First-principles data

Compound & Symmetry & System & Functional & Remark & Volume [Å³ per atom] & measured \\
\hline
ZnZrBi & P4/nmm, #129 & - & PET-OMAD-S (machine-learned potential) & - & 22.0 & - \\
MgZr3P & Pm-3m & - & HSE06 & - & 23.4 & - \\
ordered Sn0.5Si0.5Pb & R3m, #160 & - & PET-OMat-S (machine-learned potential) & - & 35.5 & - \\
LaGa2Ge2 & I4/mmm, #139 & - & r2SCAN & - & 21.2 & - \\
NbMo2 & Cmcm, #63 & - & r2SCAN & - & 16.4 & - \\
AlY2Sc & P4/mmm, #123 & - & PBEsol & - & 25.3 & - \\
ZnC4H4Se2S2 & C2, #5 & - & r2SCAN & - & 17.8 & - \\
Pt & R-3m, #166 & - & HSE06 & - & 15.2 & Pt (Fm-3m): volume = 15.09 Å³/atom (diffraction) \\
Mn2CoSn3 & Cmmm, #65 & - & SevenNet-0 (machine-learned potential) & - & 18.6 & - \\
Zr2SnSe6 & P-3m1, #164 & - & r2SCAN+rVV10+SOC & - & 25.9 & - \\
HfZr2SiC4 & P3m1 & +0.75% biaxial strain in the (11-20) plane & r2SCAN & - & 15.0 & - \\
Ca2ZnSi & Amm2, #38 & - & PBEsol & - & 24.4 & - \\
TmBi2O4Br & P4/mmm, #123 & (001)-plane biaxial strain: +1.5% & r2SCAN & - & 17.5 & unstrained TmBi2O4Br (P4/mmm): volume = 16.95 Å³/atom (diffraction) \\
Na2CsNbO4 & I-42m & -3% biaxial strain in the (001) plane & PET-OMAD-S (machine-learned potential) & - & 17.4 & - \\
ordered HgSe0.125Te0.875 & P-4m2, #115 & - & r2SCAN & - & 34.7 & - \\
MgZrPdAg & F-43m, #216 & - & SevenNet-0 (machine-learned potential) & - & 18.4 & - \\
WAu5 & Cmmm, #65 & - & PBEsol & - & 16.8 & - \\
Sb2S2Te & R-3m & +1.5% biaxial strain in the (0001) plane & optB86b-vdW & - & 27.2 & - \\
PtSBr2 & P2_1/m, #11 & (100)-plane biaxial strain: -2% & rVV10 & - & 25.0 & - \\
AlScIrPt & F-43m, #216 & - & PBEsol & - & 15.3 & - \\
Sc3Hf & Immm, #71 & - & r2SCAN & - & 23.8 & - \\
LuAlTa2O8 & Cmmm, #65 & - & MACE-MPA-0 (machine-learned potential) & - & 11.8 & - \\
C & Fd-3m, #227 & - & r2SCAN+D3(BJ)-ATM & - & 5.6 & volume = 5.67 Å³/atom (313 K, diffraction) \\
Ba3SrAg4Se6 & Cm & -1.5% biaxial strain in the (100) plane & PBEsol & - & 26.1 & - \\
Yb2BiTe & R-3m, #166 & - & PBEsol & doubtful & 30.1 & - \\
ordered In0.8Al0.2P0.2As0.8 & Imm2, #44 & ε_[100] = +1%, uniaxial & r2SCAN+D4 & - & 26.6 & - \\
IrPt2 & P-3m1, #164 & - & LAK & - & 15.5 & - \\
LuH2I & R-3m & - & optB88-vdW & - & 16.7 & - \\
Ga4Al2As5Sb & P3m1 & - & HSE06 & - & 24.0 & - \\
Li2MgCdP2 & P-4m2 & - & r2SCAN & - & 18.3 & - \\
ZrRu2Ge & Fm-3m & - & PBEsol & - & 15.0 & - \\
In4Al2PAs5 & P3m1, #156 & - & mBEEF & - & 26.1 & - \\